DFT results

At the PBEsol level, tetragonal TlSe shows a longitudinal wave velocity vl of 2.32 km/s, a transverse sound velocity of 1.26 km/s and a T_Debye of 137 K. When it is measured, the Debye temperature is 180 K (tetragonal). According to BLYP, cubic Laves phase Al2Y has a cell length a of 7.960 angstrom. Experimentally, Al2Y (Fd-3m) has a = 7.853 Å (C15). According to PBEsol, AuSe [C2/m] has a volume of 22.3 Å3/atom. In experiments on it, the volume is 23.02 Å³/atom (diffraction). At the RPBE level, SbSeI [Pnma] (remark: it relaxed far from the starting structure) shows a formation energy of -0.32 eV atom⁻¹. When it is measured, the formation enthalpy is -77.31 kJ/mol, or -0.2671 eV/atom (powder, 298 K, electromotive force).